First-principles data

[LDA] FeCr2Se4 [C2/m], +3% biaxial strain in the (010) plane, other dimensions held: average nearest-neighbour interatomic distance = 2.365 Å, distance from selenium to the closest atom in its first coordination shell = 2.334 Å, first-shell Se bond distance (max.) = 2.636 Å
[revTPSS] LiAu3 [I4/mmm]: computed E_gap = 0.0 eV
[PET-MAD-S 1.6 (machine-learned potential)] Hf3ZrO8 [P-42m], (001) biaxial strain, ε = -1%: mean atomic volume = 11 A^3/atom
[MACE-MPA-0 (machine-learned potential)] L21 Ru2MnSn (remark: not the ground state): mean atomic volume = 15 A^3/atom
[GGA-PBE] Ag3Al3N2F6 [P-4m2], P = 8 GPa: lattice parameter a = 3.854 Å, lattice parameter c = 10.65 Å, crystal density = 5.739 g/cm3, average nearest-neighbour interatomic distance = 2.001 Å, avg. NN distance at the Ag site (4 neighbors) = 2.412 Å
[vdW-DF-cx] Pt2SSe3 [P-1]: electronic density of states near the Fermi level (within about 0.4 eV) = 0.208 states/eV per atom, relative energy E_rel (reference: P21/m ordering) = 2.957 meV/atom
[EAM (force field)] CuNi [P4/mmm]: mean atomic volume = 11 A^3/atom
[GGA-PBE] face-centered cubic Ta: electronic density of states near the Fermi level (within about 0.2 eV) = 1.192 states/eV per atom, ⟨vF⟩ = 5.727 10⁵ m/s
[PET-MAD-S 1.6 (machine-learned potential)] Zn5S3Se2 [R3m]: formation energy per atom = -0.9 eV per atom
[PW91] MgSiN2 [R3m]: mean atomic volume = 11 A^3/atom
[GGA-PBEsol] ZrWMo2N4 [P2/m], +3% [010] uniaxial strain: mean atomic volume = 10 A^3/atom
[GGA-PBEsol] HfZrO4, atomically thin sheet, in-plane uniaxial ε = +2%, ⊥ shortest lattice translation: lattice parameter a = 3.214 Å, length of lattice vector b = 5.705 Å, average nearest-neighbour interatomic distance = 2.097 Å, distance between the outermost atomic planes = 1.898 Å, distance from oxygen to the closest atom in its first coordination shell = 2.090 Å, first-shell O bond distance (max.) = 2.134 Å
[GGA-PBE] HfZrSeS3O2, atomically thin sheet, biaxial strain ε∥ = -2%: electron effective mass m* = 0.81 m_0
[PBE+U] Cs2KCo3F9 [P63/mmc]: formation energy per atom = -2.6 eV per atom
[GGA-PBE] Mg3CuO4 [C2/m]: crystal density = 4.301 g/cm3, average nearest-neighbour interatomic distance = 2.051 Å, lattice parameter a = 10.06 Å, length of lattice vector b = 3.049 Å, lattice parameter c = 5.160 Å, conventional-cell β = 102.0 °
[optB86b-vdW] Mg5S2Se3 [I-4m2] (remark: doubtful): mh* (harmonic average over directions) = 0.609 m_0
[HSE06@PBE] In2AlP2As [P3m1], (0001) biaxial strain, ε = +3%: computed E_gap = 1.1 eV
[PET-OMat-S (machine-learned potential)] HfZrTi2Mo8 [P3m1]: Voigt–Reuss–Hill shear modulus = 55.43 GPa, E_VRH = 151.4 GPa, elastic stiffness coefficient c11 = 274.6 GPa, elastic stiffness coefficient c12 = 157.4 GPa, elastic stiffness coefficient c13 = 141.5 GPa, elastic stiffness coefficient c33 = 265.4 GPa
[GGA-PBEsol] Sr2FeTaO6 [P4/mmm]: mean atomic volume = 12 A^3/atom; vs experimental value: Sr2FeTaO6 (P21/c): volume = 12.57 Å³/atom (diffraction)
[PET-OMAD-S (machine-learned potential)] Zr4HfO10 [R-3m], +1% biaxial strain in the (0001) plane: energy difference ΔE with respect to the unstrained lattice = 2.043 meV/atom, average of the two in-plane principal stresses (tension taken as positive) = 3.011 GPa
[WC] Pt4GeSi [C2/m], P = 3 GPa: electronic density of states near the Fermi level (within about 0.2 eV) = 0.247 states/eV per atom
[GGA-PBEsol] monoclinic BaBiO3 [C2/m], (001) biaxial strain, ε = +1.5%: mean atomic volume = 17 A^3/atom; vs experimental value: unstrained BaBiO3 (C2/m): volume = 16.35 Å³/atom (diffraction)
[GGA-PBE] Ba4SrZr5O15 [Cmmm], (001) biaxial strain, ε = +2.25%: electron effective mass m* = 0.53 m_0
[GGA-PBEsol] Hf2VNbO8 [Pmm2]: mean atomic volume = 10 A^3/atom